DFT results

Compound  Space group  System  experimental value  Method  Theoretical band-gap energy [eV]
Cs2PtI6  Fm-3m  +2.4% biaxial strain in the (001) plane  unstrained Cs2PtI6 (Fm-3m): band gap = 1.3 eV (powder, experimental gap)  HSE06@PBE  1.27
CaZrAg2Pb2  P-62m  at 6 GPa  -  PW91  0.00
beta-GaS  P63/mmc  on the lattice of GaSe  unstrained GaS (P63/mmc): band gap = 2.53 eV  DFT-LDA  0.80
ZnF2  Pbcn  -  ZnF2 (P42/mnm): band gap = 7.0 eV  r2SCAN+D4  4.44
RePd9  P-6m2  on the lattice of ReRu9  -  DFT (PBEsol)  0.00
ordered Hf0.25Zr0.75O2  Cmmm  -  -  HSE06@PBE  5.62
cubic HfO2  Fm-3m  -  HfO2 (P21/c): band gap = 5.9 eV  revPBE  3.99
GeS2  Pa-3  -  GeS2 (amorphous): optical gap = 3.2 eV (298 K, approximate)  HSE03  0.00
2H-SiC  P63mc  +2% biaxial strain in the (11-20) plane  unstrained SiC (2H, P63mc): band gap = 3.3 eV (indirect)  GW (G₀W₀@PBE)  2.91
InAlO3  R32  +0.5% biaxial strain in the (0001) plane  -  HSE06@PBE  4.11
ordered SnSe1.25S0.75  Cm  -2% biaxial strain in the (010) plane  -  DFT-LDA  0.23
NiAs-type NiBi  P63/mmc  +2% uniaxial strain along [0001]  unstrained NiBi (B8_1, P63/mmc): band gap = 0 eV (a metal, no gap)  r2SCAN+SOC  0.00